Crystal & Space group & Case & Method & Computed smallest direct gap [eV] & lab value \\
\hline
Rb3Ca2Cl7 & I4/mmm & -2% biaxial strain in the (110) plane & DFT-PBEsol & 5.127 & - \\
Mg2 O6 P1 Y1 & Cc & at the lattice parameters of Mg$_2$YVO$_6$ & PBE0 & 5.136 & - \\
K2TaNbO6 & Fm-3m & - & GW (G0W0@PBE) & 2.926 & - \\
Ge2 Hf3 N8 Si1 & Pm & - & HSE06@PBE & 3.325 & - \\
Mo1 S4 W1 & P$\bar{6}$m2 & +0.5% (0001) biaxial strain & PBE0@PBE & 2.860 & unstrained Mo0.5W0.5S2 (alloy, 2H, P63/mmc): smallest direct gap 1.94 eV (80 K, reflectance spectroscopy) \\
Ge1 O8 Si2 Sn1 & Pmmm & - & HSE06@PBE & 4.263 & - \\
HfNBr & Pmmn & - & PBE0@PBE & 3.979 & - \\
Na6SbBi & P-6m2 & - & DFT-r2SCAN & 0.500 & - \\